First-principles data

compound  space group  system  theory  remark  result  expt.
rutile germanium dioxide(101) slab  P4_2/mnm  thickness t = 9.7 Å  HSE06@PBE  -  calculated lowest direct bandgap 3.294 eV  bulk GeO2 (rutile, P42/mnm): band gap = 4.68 eV (10 K, optical absorption)
rocksalt titanium nitride(001) slab  Fm-3m  thickness t = 10.5 Å  GGA-PBE  doubtful: it includes the strain energy of another functional's geometry  surface energy γ 1.14 J m-2  -
MnP-type palladium monogermanide(010) slab  Pnma  thickness t = 7.1 Å  GGA-PBE  doubtful: it includes the strain energy of another functional's geometry  surface energy γ 1.10 J m-2  -
TiNiSi2  Pmmn  -  PET-OMat-S (machine-learned potential)  without LO-TO splitting  highest optical phonon frequency at Γ 408 cm⁻¹  -
HfTiN  Pmn21  (100) surface, 7.9 Å film  GGA-PBE  -  surface energy γ 2.39 J m-2  -
TiPdSi2  Pmn21  (100) surface, 5.9 Å film  GGA-PBE  -  workfunction 4.43 eV  -
zincblende aluminum arsenide(110) slab  F-43m  thickness t = 18.1 Å  GGA-PBEsol  -  CBM depth below vacuum 4.42 eV  AlAs (zincblende, F-43m): electron affinity = 3.51 eV (298 K)
Cs2Hg2Sb2SeS5  Cm  -  DFT-LDA  -  cell volume per atom 28.0 Å³/atom  -
BiSbSe3  R3m  sheet, 1L nanosheet  DFT-LDA  -  calculated bandgap 0.65 eV  -
L12 VPt3(111) slab  -  thickness t = 9.1 Å  GGA-PBEsol  -  workfunction 5.36 eV  -
Sn2Ge2Se3Te  Pm  -  rev-vdW-DF2  -  average nearest-neighbor distance around Se (CN = 3) 2.714 Å  -
TaNbO5(010) slab  P2_1/m  thickness t = 5.8 Å  DFT-LDA  -  CBM depth below vacuum 4.18 eV  -
SnGe2SiO8  P2  -  LAK  -  calculated bandgap 3.25 eV  -
Zr2VN3  P-3m1  substitutional C on the N site (next to 3 V and 3 Zr), sublattice concentration 1/12  GGA-PBEsol  doubtful  density of electronic states g(E) within roughly 0.4 eV on either side of the Fermi level 0.438 states/eV per atom  -
TiTaC2(11-20) slab  R-3m  thickness t = 6.2 Å  MACE-MPA-0 (machine-learned potential)  -  surface energy γ 3.08 J m-2  -
HfTiS2Se2  P3m1  P substituting for S (next to 3 Hf), 1 in 8  rVV10  -  a-axis lattice constant 3.628 Å; c-axis lattice parameter 11.79 Å; average bond length at the dopant site (3 nearest neighbors) 2.554 Å; per-atom volume change ΔV/V0 -1.502 %  -
VMo2GeSi5  Cm  -  GGA-PBEsol  -  min. internuclear distance 2.525 Å  -
In2MnFeO6  P-6m2  -  r²SCAN  not the ground state  density of electronic states g(E) within roughly 0.4 eV on either side of the Fermi level 0.079 states/eV per atom; spin polarization around the Fermi energy -31.65 %; largest local spin magnetic moment μ_spin 3.817 μ_B  -
HfSiO  P4/nmm  (100) surface, 8.2 Å film  GGA-PBEsol  -  surface energy γ 1.20 J m-2  -
Sc2PCl3  P4/mmm  substitutional S on the Cl site (4-fold site), 16.7% S-doped  GGA-PBEsol  doubtful  density of electronic states g(E) within roughly 0.4 eV on either side of the Fermi level 0.320 states/eV per atom  -
orthorhombic lanthanum chromite  -  -  DFT-LDA  not the ground state  largest local spin magnetic moment μ_spin 2.249 μ_B  ordered moment = 2.8 μB (perovskite, for Cr)
ScInO3  R-3  -  GGA-PBEsol  -  calculated bandgap 3.20 eV  -
fluorite SrF2  Fm-3m  -  GGA-PBEsol  -  calculated lowest direct bandgap 7.215 eV  -
gallane  Fd-3m  -  revPBE+D3(BJ)  -  modulus of rigidity (Hill average) 29.06 GPa; Young's modulus E in the Hill approximation 66.66 GPa; second-order elastic constant C11 63.64 GPa; second-order elastic constant C12 15.38 GPa; second-order elastic constant C44 32.90 GPa  -